According to HSE06, a 2D sheet of Bi2GaSbTe6 has a theoretical smallest direct gap of 1.072 eV.

At the GGA-PBEsol level, cubic IrCu [Pm-3m] shows a density of states within about 0.2 eV of the Fermi level of 1.749 states/eV per atom, a mean Fermi velocity of 3.138 10⁵ m/s and an energy relative to the P-1 structure of -163.2 meV/atom.

According to HSE06@PBE, NaTlO2 [R-3m] has a theoretical band gap of 1.77 eV.

At the PET-OMat-S (machine-learned potential) level, Co4GeSi3 [R3] shows a volume of 11.3 Å³/atom.

At the HSE06@PBE level, Janus SnSSe (+1.2% (0001) biaxial strain) shows a theoretical band gap of 1.34 eV. In experiments on SnSSe (alloy, P-3m1), the band gap is 1.59 eV (nanostructure, diffuse reflectance).

According to AM05, zinc-blende HfC [F-43m] (-1.2% uniaxial strain along [111]) has a theoretical band gap of 0.19 eV.

At the PBE+D4 level, Ga4TeSe3 [P3m1] (-0.75% uniaxial strain along [1-100]) shows a theoretical band gap of 0.50 eV.

According to GGA-PBEsol, LaCo2As2 [I4/mmm] (on the lattice of LaCo2P2) has a mean distance to the nearest neighbour of 2.417 Å and a mean distance from the As site to its 4 nearest neighbours of 2.264 Å.

According to CHGNet 0.3.0 (machine-learned potential), hexagonal LaZn2 [P6/mmm] (external pressure of 4 GPa) (remark: doubtful: it relaxed to a cell whose proportions differ from the given one's by over 8%) has a volume of 21.8 Å³/atom. Measurements on LaZn2 (Imma) at ambient pressure find a volume of 23.00 Å³/atom (diffraction).

According to LDA, cubic Ta3Sn [Pm-3n] (-1.2% (001) biaxial strain) has a density of states within about 0.2 eV of the Fermi level of 1.134 states/eV per atom.

According to r²SCAN, C15 CaAl2 [Fd-3m] has a density of states within about 0.2 eV of the Fermi level of 0.426 states/eV per atom.

According to PET-OMAD-S (machine-learned potential), monoclinic In4GaBSb6 [Cm] has a bulk modulus of 48 GPa.

At the BLYP level, γ-CuBr [F-43m] (+1.6% strain along [110], no Poisson relaxation) shows an energy relative to the unstrained cell of 1.079 meV/atom and a uniaxial stress, positive in tension of 0.773 GPa.

According to GGA-PBEsol, rhombohedral Ba2STe [R-3m] (+1.5% (0001) biaxial strain) has a lowest optical phonon at the zone centre (negative if imaginary) of 71.00 cm⁻¹.

At the GGA-PBE level, tetragonal Lu2MnAg5B2 [P4/mbm] shows a largest spin moment on one atom of 3.840 μB.

At the GGA-PBE level, La2ScLuO6 [P3m1] shows a volume of 14.5 Å³/atom.

At the EAM (force field) level, Au [Im-3m] shows a volume of 17.3 Å³/atom. In the lab, Au (Fm-3m) shows a volume of 16.96 Å³/atom (diffraction).

At the PET-OMAD-S (machine-learned potential) level, 312 MAX phase Ti3C2Ge shows a volume of 12.0 Å³/atom.

At the GGA-PBEsol level, monoclinic WMo3S3Te5 [Pm] ((001) biaxial strain, ε∥ = +1.6%, ε⊥ = 0) shows a hole mass (harmonic mean over directions) of 1.355 m_e.

According to PET-OMat-S (machine-learned potential), monoclinic Ta3Zr2NbN3 [Cm] (+1% (001) biaxial strain) has an energy relative to the unstrained cell of 3.254 meV/atom and a mean in-plane stress, positive in tension of 3.604 GPa.

At the GGA-PBEsol level, rhombohedral CoNiGe4 [R-3m] (uniaxially strained by +0.5% along [0001]) shows a lattice constant a of 3.965 Å, a lattice constant c of 19.58 Å, a density of 7.624 g/cm³, a mean distance to the nearest neighbour of 2.420 Å, a shortest distance from Ni to its first shell of neighbours of 2.443 Å and a longest distance from Ni to its first shell of neighbours of 2.474 Å.

According to LDA, monoclinic Pt3Pd4NiSi8 [Pm] (external pressure of 12 GPa) has a longest distance from Ni to its first shell of neighbours of 2.415 Å and a change in volume of -5.364 %.

According to PET-OMAD-S (machine-learned potential), monoclinic In2GaAl2P5 [Cm] (remark: without LO-TO splitting) has a highest zone-center phonon frequency of 426 cm-1.

At the PET-OMat-S (machine-learned potential) level, orthorhombic AgInAsCl [I2_12_12_1] (+2% (001) biaxial strain) shows an energy relative to the unstrained cell of 3.285 meV/atom and a mean in-plane stress, positive in tension of 0.897 GPa.

At the GGA-PBEsol level, SrAlSnH [P3m1] shows a bulk modulus of 44 GPa.

According to PBE+D3(BJ), monoclinic In3GaSe4 [Pm] has a volume of 28.1 Å³/atom.

At the PET-OMat-S (machine-learned potential) level, rhombohedral Ga2Al2SbAs3 [R3m] ((11-20) biaxial strain, ε∥ = +4.5%, ε⊥ = 0) shows an energy relative to the unstrained cell of 40.85 meV/atom and a mean in-plane stress, positive in tension of 5.201 GPa.

At the MACE-MPA-0 (machine-learned potential) level, monoclinic SnSiS4 [C2] (remark: without LO-TO splitting) shows a highest zone-center phonon frequency of 467 cm-1.

According to GGA-PBE, rhombohedral TaSiC2 [R3m] has a volume of 12.4 Å³/atom.

According to GGA-PBEsol, beta-Ge3N4 [P63/m] (+1.5% biaxial strain in the (0001) plane, other dimensions held) has an energy relative to the unstrained cell of 7.623 meV/atom and a mean in-plane stress, positive in tension of 6.387 GPa.

At the GGA-PBEsol level, a 2D sheet of BN shows an electron affinity of 1.25 eV.

At the GGA-PBE level, SrMnSi2 [I4/mmm] (at 8 GPa) shows a change in volume of -10.86 %.